Simulation summary

Experimentally, unstrained Ca3SiO (Pnma) has a volume of 20.98 Å³/atom (diffraction). HSE06 predicts that Ca$_3$SiO in Pnma (+0.5% biaxial strain in the (010) plane) has a mean atomic volume of 21.1 Å³ per atom.
PET-OMat-S (machine-learned potential) predicts that MnTiCu in P4/nmm has a mean atomic volume of 13.8 Å³ per atom.
In experiments on Sb (R-3m), the volume is 29.96 Å³/atom (4 K, diffraction). rev-vdW-DF2 predicts that rhombohedral antimony in R$\bar{3}$m has a mean atomic volume of 31.2 Å³ per atom.
PBEsol gives BeCdSnGeP$_4$ in I$\bar{4}$ a mean atomic volume of 20.9 Å³ per atom.
r2SCAN gives BaCrV$_2$O$_8$ in P$\bar{3}$m1 a mean atomic volume of 15.1 Å³ per atom.
HSE06 gives Pd5S in C2/m a mean atomic volume of 14.8 Å³ per atom.
r2SCAN predicts that NaPrRuH$_6$ in F$\bar{4}$3m has a mean atomic volume of 10.3 Å³ per atom.
r²SCAN+rVV10 predicts that Fe$_2$Ga$_2$Se$_5$ in P$\bar{3}$m1 (remark: not the ground state) has a mean atomic volume of 21.9 Å³ per atom.
LDA gives potassium hexachlororuthenate(IV) in P$\bar{3}$m1 a mean atomic volume of 22.5 Å³ per atom.
PBEsol gives V$_2$Co$_4$PtGeSi$_4$ in I4mm (remark: doubtful: the cells may be in different spin or electronic states, so their differences needn't come from the stated change) a mean atomic volume of 11.6 Å³ per atom.
PBEsol gives wolframite-type scandium tantalate in P2/c (-1.2% uniaxial strain along [010]) a mean atomic volume of 11.5 Å³ per atom.
HSE06 predicts that Nb$_2$Ti$_3$V$_4$ in P$\bar{3}$m1 (+1% biaxial strain in the (0001) plane) has a mean atomic volume of 15.8 Å³ per atom.